First-principles data

Crystal  Space group  Functional  Cell volume per atom [Å3/atom]  expt.
SmPtGeBr₇  P1̄, no. 2  r2SCAN+rVV10  32.0  -
LiMgNiFeO₄  I4̄m2, no. 119  r2SCAN+U  9.0  -
AlZrMoS₅  Cm, no. 8  r2SCAN+rVV10  19.9  -
ScRuMoO₆  Pmmn, no. 59  r²SCAN  11.2  -
Ag2Ir2O5  C2/m  r²SCAN  14.9  -
Zn₇Be₅Si₆O₂₄  P1, no. 1  HSE06  10.8  -
CoGeNS₂  Pca2₁, no. 29  r2SCAN+rVV10  16.8  -
Sr₃WP₄  P4̄2₁c, no. 114  r²SCAN  26.7  -
Cu5Te2F  P-3m1  r2SCAN+rVV10  17.8  -
YMnTe₃  P2/m, no. 10  HSE06+D3  30.6  -
LiTcO4  Cmcm  r²SCAN  13.1  -
ScGaSiO₅  P1̄, no. 2  r²SCAN  11.2  -
InBS₃  R32, no. 155  r2SCAN+rVV10  20.5  -
FeGe₂  I4/mcm, no. 140  PBEsol  13.7  -
GdNi₂O₄  Fd3̄m, no. 227  r²SCAN  11.7  -
Fe₄Al  I4/m, no. 87  r²SCAN  12.2  -
ZrAsP  P4/nmm, no. 129  r2SCAN+rVV10  18.2  -
NaBiReTcO₆  R3, no. 146  r²SCAN  12.0  -
CrMoO₃  R3c, no. 161  r²SCAN  10.6  -
Fe3O4  C2/m  r2SCAN+U  10.8  Fe3O4 (Fd-3m): volume = 10.53 Å³/atom (8 K, diffraction)
Ti₂AsF  Cmcm, no. 63  r2SCAN+rVV10  15.1  -
SrWBS5  P-1  r²SCAN  22.6  -
BaZrSnO₅  I4̄m2, no. 119  r²SCAN  14.2  -
WReB4  P-6m2  r²SCAN  9.3  -